{"compound": "Fe₂Ni₂PdPt₃", "space_group": "No. 25", "system": "-2.4% uniaxial strain parallel to [001]", "method": "GGA-PBEsol", "lattice constant a [Å]": 3.763, "lattice constant b [Å]": 3.814, "lattice constant c [Å]": 7.271, "density [g/cm³]": 14.65, "mean distance to the nearest neighbour [Å]": 2.573, "shortest distance from Pd to its first shell of neighbours [Å]": 2.587}
{"compound": "PbZrO2Se", "space_group": "P4/mmm", "system": "at 5 GPa", "method": "GGA-PBE", "lattice constant a [Å]": 4.128, "lattice constant c [Å]": 5.373, "density [g/cm³]": 7.424, "mean distance to the nearest neighbour [Å]": 2.359, "shortest distance from O to its first shell of neighbours [Å]": 2.064, "longest distance from O to its first shell of neighbours [Å]": 2.065}
{"compound": "Al₃IrMn₃Sn", "space_group": "No. 187", "method": "GGA-PBE", "lattice constant a [Å]": 5.384, "lattice constant c [Å]": 4.558, "density [g/cm³]": 8.077, "mean distance to the nearest neighbour [Å]": 2.647, "shortest distance from Ir to its first shell of neighbours [Å]": 2.693, "longest distance from Ir to its first shell of neighbours [Å]": 2.748}
{"compound": "AuCdSn₂", "space_group": "No. 187", "method": "GGA-PBE", "lattice constant a [Å]": 4.551, "lattice constant c [Å]": 11.53, "density [g/cm³]": 8.783, "mean distance to the nearest neighbour [Å]": 2.895, "shortest distance from Sn to its first shell of neighbours [Å]": 2.876, "longest distance from Sn to its first shell of neighbours [Å]": 3.121}
{"compound": "CaCo₂LaO₆", "space_group": "No. 225", "method": "GGA-PBEsol", "lattice constant a [Å]": 7.485, "density [g/cm³]": 6.223, "mean distance to the nearest neighbour [Å]": 2.026}
{"compound": "Al₃B₅N₈", "space_group": "No. 156", "system": "P = 1 GPa", "method": "PBE+D3(BJ)", "lattice constant a [Å]": 2.614, "lattice constant c [Å]": 25.62, "density [g/cm³]": 2.706, "mean distance to the nearest neighbour [Å]": 1.633, "shortest distance from N to its first shell of neighbours [Å]": 1.509, "longest distance from N to its first shell of neighbours [Å]": 2.012}
{"compound": "lutetium tantalate", "space_group": "No. 13", "system": "+1.5% equibiaxial strain in (001)", "method": "GGA-PBE", "lattice constant a [Å]": 5.081, "lattice constant b [Å]": 5.841, "lattice constant c [Å]": 5.188, "density [g/cm³]": 9.068, "mean distance to the nearest neighbour [Å]": 1.988, "shortest distance from Lu to its first shell of neighbours [Å]": 2.195, "experiment": "LuTaO4 (M'-type fergusonite, P2/a, P2/c): a = 5.237, b = 5.424, c = 5.058 Å (ceramic, P2/a setting, powder XRD, on the paper's own axes); unstrained LuTaO4 (phase not stated): density = 9.75 g/cm³"}
{"compound": "ordered Ge₀.₈₇₅Sn₀.₁₂₅", "space_group": "No. 8", "method": "GGA-PBEsol", "lattice constant a [Å]": 15.16, "lattice constant b [Å]": 4.080, "lattice constant c [Å]": 7.064, "density [g/cm³]": 5.381, "mean distance to the nearest neighbour [Å]": 2.478, "β of the conventional cell [°]": 117.7}